Task: estimate the mBEEF result for monoclinic InBi$_{2}$SbSTe$_{5}$ (Pm).
Answer: hole effective mass (harmonic mean over directions) 0.250 m_0

Task: estimate the PBEsol result for a neutral Al-on-Zr antisite (14-fold site) in Zr6FeAl2 (P-62m) (27-atom cell) (remark: doubtful: the result may have an error that comes from the set-up or the analysis).
Answer: average outward relaxation of the first-neighbor shell around the defect 0.007 Å

Task: estimate the r²SCAN+SOC result for Hf2NiCu3Al2 (P3m1).
Answer: electronic density of states near the Fermi level (within about 0.4 eV) 0.396 states/eV per atom

Task: estimate the r²SCAN result for selenium on the bromine site ($\mathrm{Se_{Br}}$) in tetragonal KHBr$_{2}$ (I4/mcm) (1 in 16) (remark: doubtful: two programs disagree under PBEsol).
Answer: max. atomic spin moment m$_{s}$ 0.141 μ_B

Q: What does LDA give for N substituting for O (site 2 of 3) in Y4S3O4 (Amm2) (1 in 12) (remark: doubtful)?
A: The net μ$_{spin}$ per cell is 0.000 μ_B and the max. atomic spin moment m$_{s}$ is 0.000 μ_B.

Q: What does rVV10 give for monoclinic magnesium vanadium iodide Mg$_{2}$VI$_{6}$ (C2/m) (remark: without LO-TO splitting)?
A: The highest phonon wavenumber at q = 0 (without LO–TO splitting) is 237 cm⁻¹.

Q: What does PBEsol give for monoclinic copper zinc germanium selenide (C2)?
A: The average volume per atom is 21.5 Å³/atom.
Experiment gives Cu2ZnGeSe4 (I-42m) a volume of 21.73 Å³/atom (diffraction).

Task: estimate the r²SCAN+D3(BJ) result for lead on the antimony site ($\mathrm{Pb_{Sb}}$) (site 4 of 4) in monoclinic Sb$_{4}$Te$_{3}$ (C2/m) (1 in 24).
Answer: b 4.282 Å and avg. dopant–NN distance (6 neighbors) 3.202 Å

Q: What does r²SCAN+SOC give for silicon on the germanium site ($\mathrm{Si_{Ge}}$) in tetragonal strontium magnesium germanide SrMg$_{6}$Ge$_{2}$ (P4/mmm) (1 in 8)?
A: The substitution energy E$_{sub}$ is 0.39 eV.

Task: estimate the r²SCAN result for Ir2CuZn5 (I4/mmm).
Answer: a-axis lattice constant 5.341 Å and unit cell dimension c 7.456 Å

Task: estimate the r²SCAN result for the neutral nickel vacancy ($\mathrm{V_{Ni}}$) (next to 8 Cu and 4 Ni) in tetragonal Ni$_{3}$Cu$_{4}$ intermetallic (I4/mmm) (35-atom cell, Ni-rich).
Answer: formation enthalpy 1.08 eV

Task: estimate the HSE06 result for the neutral fluorine vacancy ($\mathrm{V_{F}}$) (site 3 of 3) in cryolite (sodium hexafluoroaluminate) (40-atom cell, from the pure elements) (remark: doubtful: it includes the strain energy of another functional's geometry).
Answer: formation enthalpy 6.93 eV

Q: What does PBEsol give for YNb2Ru3 (P4/mmm)?
A: The K$_{0}$ is 167 GPa.

Task: estimate the PBEsol result for cesium on the barium site ($\mathrm{Cs_{Ba}}$) in tetragonal BaAg$_{3}$In$_{4}$ intermetallic (P4/mmm) (1 in 4).
Answer: electronic density of states near the Fermi level (within about 0.4 eV) 0.428 states/eV per atom

Q: What does vdW-DF-cx give for monoclinic SnPbCdZnRb$_{4}$ (Cm)?
A: The average volume per atom is 38.6 Å³/atom.

Task: estimate the rev-vdW-DF2 result for a (010)-oriented monoclinic iridium monosilicide surface (P2$_{1}$/c) (20.5 Å film).
Answer: electron work function 4.93 eV
Experiment gives IrSi (Pnma) a work function of 5.08 eV (photoemission in UHV).

Q: What does HSE06 give for the (100) surface of tetragonal Lu$_{2}$Cu$_{2}$In intermetallic (P4/mbm) (3.6 Å film)?
A: The calculated band-gap energy is 0.00 eV.

Task: estimate the r²SCAN result for a (11$\bar{2}$0)-oriented hexagonal silver gold aluminum oxide AgAuAl$_{2}$O$_{4}$ surface (P$\bar{6}$m2) (4.3 Å film).
Answer: ionization energy 4.65 eV

Task: estimate the HSE12 result for a (11$\bar{2}$0)-oriented trigonal Sr$_{2}$TeBr$_{2}$ surface (P$\bar{3}$m1) (9.5 Å film).
Answer: calculated band-gap energy 3.85 eV

Q: What does HSE06 give for the (11-20) surface of KCuSe (P63/mmc) (4.1 Å film)?
A: The ionization energy is 4.24 eV.

Task: estimate the HSE06 result for the BaCaO₂ (010) surface (Pnma) (d_slab = 3.7 Å).
Answer: specific surface energy 0.51 J/m^2

Task: estimate the HSE06 result for a (010)-oriented orthorhombic indium aluminum antimonide In$_{2}$AlSb$_{3}$ surface (Imm2) (13.5 Å film).
Answer: calculated band-gap energy 1.29 eV

Task: estimate the r²SCAN+rVV10+SOC result for the (001) surface of Sc2Te3 (Fddd) (6.1 Å film) (remark: doubtful: it includes the strain energy of another functional's geometry).
Answer: specific surface energy 0.55 J/m^2

Q: What does PET-OMat-S (machine-learned potential) give for orthorhombic TiZr$_{4}$C$_{4}$N (Imm2)?
A: The average volume per atom is 12.4 Å³/atom.